Calculated properties

TaIrRhZn [I-4m2], +1.5% uniaxial strain along [001] by r2SCAN → volume 15 Å³/atom
CdBeSeTe [P3m1, no. 156] by PBEsol (remark: without LO-TO splitting) → top optical phonon 526 cm-1
wurtzite indium phosphide, uniaxial [1-100] strain of +1.5% by PBEsol → volume 26 Å³/atom; vs experiment: unstrained InP (F-43m): volume 25.41 Å³/atom (diffraction)
ordered Hf0.5Zr0.25Ti0.25O2 [Cmm2, no. 35], (001) in-plane biaxial strain of +1.2% by LMBJ → calculated band gap 3.7 eV
Sc2GaAlN4 [P4/mmm] by PET-OMAD-S+D3(BJ) (machine-learned potential) → volume 10 Å³/atom
NaN3 [R-3m] by SevenNet-0 (machine-learned potential) → lowest optical phonon at the zone centre (negative if imaginary) 143.1 cm⁻¹
LaIrPt [Imma, no. 74], at the lattice parameters of LaIrNi by r2SCAN → mean distance to the nearest neighbour 2.773 Å, mean distance from the Pt site to its 6 nearest neighbours 2.629 Å
LaAg2Al2 [I4/mmm, no. 139] by PET-MAD-S 1.6 (machine-learned potential) (remark: doubtful: it relaxed to a cell whose proportions differ from the given one's by over 8%) → elastic constant C44 42.93 GPa, Poisson's ratio (Hill average) 0.334, longitudinal speed of sound in a polycrystal 4.217 km/s, transverse speed of sound in a polycrystal 2.104 km/s, elastic Debye temperature 253.9 K
CsCo2P2 [I4/mmm, no. 139], uniaxial [001] strain of +1.6% by LDA → density of states within about 0.2 eV of the Fermi level 0.505 states/eV per atom
Rb2CdF2I2 [I4/mmm, no. 139] by r2SCAN → calculated smallest direct gap 3.096 eV
Fe2Mn2Al [R-3m, no. 166] by PBEsol+DMFT → largest lasting moment of a d shell in the paramagnet 2.897 μB, largest instantaneous moment of a d shell 3.241 μB
In7N3Sb4 [R3, no. 146], P = 4 GPa by PBEsol → lowest optical phonon at the zone centre (negative if imaginary) 33.34 cm⁻¹